Calculated properties

compound & symmetry & case & method & remark & result & experiment \\
\hline
CdBa3O4 & No. 65 & - & PBEsol & - & volume per atom 19.0 Å3/atom & - \\
VSiW & No. 107 & - & HSE06 & - & average DOS within approximately ±0.2 eV of the Fermi level 0.649 states/eV per atom; average Fermi velocity 4.895 10⁵ m/s; Hill-averaged shear modulus G_H 101.7 GPa; VRH-averaged elastic modulus E 268.1 GPa; elastic stiffness constant C11 351.9 GPa; elastic stiffness constant C12 166.1 GPa & - \\
Mo4RuNb & No. 35 & - & PBEsol & - & lowest zone-center optical phonon frequency (negative if imaginary) -101.6 1/cm & - \\
MgS2 & No. 166 & - & r2SCAN & - & static dielectric constant ε_0 8.3 & - \\
InAlBi2 & R3m & - & AM05 & - & average DOS within approximately ±0.2 eV of the Fermi level 0.060 states/eV per atom & - \\
TaAuZn2 & Fm-3m & - & rSCAN & - & average DOS within approximately ±0.2 eV of the Fermi level 0.626 states/eV per atom; average Fermi velocity 3.418 10⁵ m/s & - \\
Ca2AsPS6 & No. 146 & - & HSE06+D3 & - & computed electronic band gap 3.46 eV & - \\
Al5As2Sb3 & I-4m2 & on the lattice of Ga5As2Sb3 & HISS+SOC & - & computed electronic band gap 1.67 eV & - \\
Au2WTi5 & No. 115 & - & HSE06 & - & computed electronic band gap 0.00 eV & - \\
Zn3Pb2Se4Te & No. 160 & - & r2SCAN & - & directionally averaged hole effective mass (harmonic mean) 0.868 m_e & - \\
SrHfPtAs2 & I-4m2 & - & vdW-DF2 & - & volume per atom 24.9 Å3/atom & - \\
Cd2SnPbBi4 & I-4 & - & MS-B86bl & - & volume per atom 39.2 Å3/atom & - \\
TiZrGe & No. 129 & - & MACE-MPA-0 (machine-learned potential) & - & volume per atom 18.1 Å3/atom & - \\
B3AlPSb3 & R3m & - & r2SCAN & without LO-TO splitting & highest optical phonon frequency at Γ 600 1/cm & - \\
gamma AlTi & - & - & HSE06 & - & lowest zone-center optical phonon frequency (negative if imaginary) 277.4 1/cm & - \\
K2TeI6 & Fm-3m & - & HSE06 & - & computed electronic band gap 1.92 eV & K2TeI6 (P21/c): optical gap 1.38 eV (optical) \\
cubic Mg2Si & - & +1.5% (110) biaxial strain & B3LYP & - & computed electronic band gap 1.14 eV & unstrained Mg2Si (Fm-3m): band gap 0.77 eV (extrapolated to 0 K) \\
H2HgNCl & No. 51 & [010] axis strained uniaxially by -0.5% & r2SCAN+rVV10 & - & volume per atom 15.0 Å3/atom & - \\
BaS3 & No. 113 & +1% (001) biaxial strain & LDA & - & strain energy per atom 0.953 meV atom⁻¹; mean biaxial stress (tension positive) 0.896 GPa & - \\
InCu4Ca & No. 216 & - & MACE-MPA-0 (machine-learned potential) & - & volume per atom 16.1 Å3/atom & - \\
ordered W0.5Mo1.5Nb & No. 38 & - & PBEsol & - & bulk modulus B_0 254 GPa & - \\
ordered Mg0.5Zn0.5S & No. 156 & [1-100] axis strained uniaxially by +3% & r2SCAN & - & avg. transverse strain ε_T -0.926 % & - \\
NbTi2Ge6 & No. 21 & - & HSE06 & - & E_form -0.43 eV per atom & - \\
ScRb2Cl5 & No. 123 & - & N12-SX & - & computed electronic band gap 4.90 eV & - \\